DFT results

Formula & Space group & System & Theory & Result & expt. \\
\hline
alpha-cristobalite SiO$_2$ & P4$_1$2$_1$2 & - & PBE & lowest zone-center optical phonon frequency (negative if imaginary) 34.68 1/cm; ε$_∞$ (isotropic average) 2.236 & electronic permittivity 2.211 (in the basal plane) \\
YSc3GaN5 & Cm & - & PET-OMat-S (machine-learned potential) & lowest zone-center optical phonon frequency (negative if imaginary) 72.40 1/cm & - \\
Hf$_2$GeO$_6$ & Immm & - & PBEsol & lowest zone-center optical phonon frequency (negative if imaginary) -290.4 1/cm & - \\
CdSnO3 & C2/m & - & SevenNet-l3i5 (machine-learned potential) & lowest zone-center optical phonon frequency (negative if imaginary) -44.70 1/cm & - \\
BN & - & sheet, +1.2% uniaxial strain along a shortest lattice vector & LDA & lowest zone-center optical phonon frequency (negative if imaginary) 821.6 1/cm & - \\
InCuAl$_2$O$_4$ & P-6m2 & - & LDA & lowest zone-center optical phonon frequency (negative if imaginary) 59.88 1/cm & - \\
ZrSSe & C2/m & +0.75% uniaxial strain along [010] & PET-OMat-S+D3(BJ) (machine-learned potential) & lowest zone-center optical phonon frequency (negative if imaginary) 67.61 1/cm & - \\
W$_3$MoO$_{12}$ & P4 & under biaxial strain of -3% in the (001) plane & PBE & lowest zone-center optical phonon frequency (negative if imaginary) -123.1 1/cm & - \\